When the (001) face of CoTiSi (Pnma) (t_film = 10.2 Å) is calculated with DFT (LDA), the electronic density of states near the Fermi level (within about 0.2 eV) is 1.031 states/eV per atom.
When a sheet of MnPS3 (C2/m) (2L) is calculated with DFT-HSE06 (remark: not the ground state), the theoretical energy gap is 1.90 eV. In the lab, bulk MnPS3 (C2/m) shows a band gap of 3.0 eV.
We ran WC on a sheet of GeSb2Se2Te2 (R3m) (1 monolayer) (remark: doubtful) and found that its electron affinity (EA) is 5.44 eV.
When Si_As in ThCr2Si2-type Ru2BaAs2 (1/10 substitution) is calculated with DFT-PBE, the electronic density of states near the Fermi level (within about 0.4 eV) is 0.409 states/eV per atom.
We ran DFT-r2SCAN on zinc-blende GaAs and found that its E_form is -0.46 eV per atom. Measurements on it find a formation enthalpy of -71 kJ/mol, or -0.368 eV/atom (298 K).
We ran PBE+D3(BJ) on BiCdO2Cl (P2_1/m) and found that its cell length a is 6.092 Å, its length of lattice vector b is 4.198 Å, its length of lattice vector c is 7.605 Å, its density is 6.759 g/cm³, its mean NN distance is 2.260 Å and its conventional unit cell angle β is 100.8 °. As measured, it has a = 7.588, b = 4.14, c = 6.059 Å (293 K, powder X-ray diffraction, on the paper's own axes).
We ran PET-MAD-S 1.6 (machine-learned potential) on Si_Te^× in a sheet of SiTe2 (36-site supercell, μ_Te at the Te-rich limit) and found that its ΔEf is 0.28 eV.
When Cu_Au in beta-AuTi3 (Pm-3n) (1/8 substitution) is calculated with DFT (LDA), the electronic density of states near the Fermi level (within about 0.4 eV) is 1.174 states/eV per atom.
When the (11-20) surface of CoNiCu2Al6 (P3m1) (8.1 Å film) is calculated with DFT (LDA) (remark: doubtful), the electronic density of states near the Fermi level (within about 0.2 eV) is 0.409 states/eV per atom.
When the (001) face of SnTi3 (Cmcm) (t_film = 4.7 Å) is calculated with PW91, the electronic density of states near the Fermi level (within about 0.2 eV) is 1.971 states/eV per atom.
When Al_Si in β-Si3N4 (1/12 substitution) is calculated with DFT (LDA) (remark: doubtful: it includes the strain energy of another functional's geometry), the ΔE_sub is 1.42 eV.
When Ti_Hf in C15 Mo2Hf (1/8 substitution) is calculated with DFT-PBEsol, the cell length a is 7.476 Å, the average distance from the dopant site to its 16 nearest neighbors is 3.122 Å and the relative change in volume per atom is -0.752 %.
When Ag substituting for Si in TiSiO4 (P321) (1 in 6) is calculated with DFT-PBEsol, the ΔE_sub is 12.35 eV.
When Sn_Sb in ZnLiSb (F-43m) (1/8 substitution) is calculated with DFT (LDA) (remark: doubtful), the net μ_spin per cell is 0.005 μB and the maximum site-projected spin moment is 0.001 μB.
When the (110) face of TaVC2 (P4/mmm) (t_film = 6.5 Å) is calculated with DFT-PBEsol, the surface energy is 1.67 J/m².
When the (11-20) face of HgCdSTe (P3m1) (t_film = 6.6 Å) is calculated with DFT-HSE06, the theoretical minimum direct band gap is 2.156 eV.
When antiperovskite PbSr3O is calculated with DFT-PBEsol, the E_form is -1.52 eV per atom.
We ran DFT (LDA) on the (11-20) face of C2Si (P3m1) (t_film = 4.4 Å) and found that its E_vac − EF is 5.22 eV.
We ran DFT-PBEsol on AlGa2ScO6 (R3) and found that its theoretical largest Eg near the Fermi energy is 3.691 eV and its theoretical HOMO-LUMO gap is 3.691 eV.
When BiNaS2 (R-3m) is calculated with HSE06@PBE, the theoretical energy gap is 2.13 eV. In experiments on BiNaS2 (alloy, Fm-3m), the band gap is 1.4 eV (nanostructure, optical absorption).
We ran SevenNet-0 (machine-learned potential) on rock-salt GaN and found that its atomic volume is 9.8 A^3/atom. Experiment gives GaN (P63mc) a volume of 11.52 Å³/atom (diffraction).
When TaTiSi4 (F222) is calculated with DFT-r2SCAN, the cell length a is 4.788 Å, the length of lattice vector b is 8.299 Å and the length of lattice vector c is 8.589 Å.
When MnP (Pnma) is calculated with DFT (LDA), the atomic volume is 10.9 A^3/atom. Measurements on it find a volume of 12.34 Å³/atom (diffraction).
We ran DFT (LDA) on the (010) face of ordered Sc0.5Ga0.5N (Pmmn) (t_film = 4.5 Å) and found that its theoretical energy gap is 1.76 eV.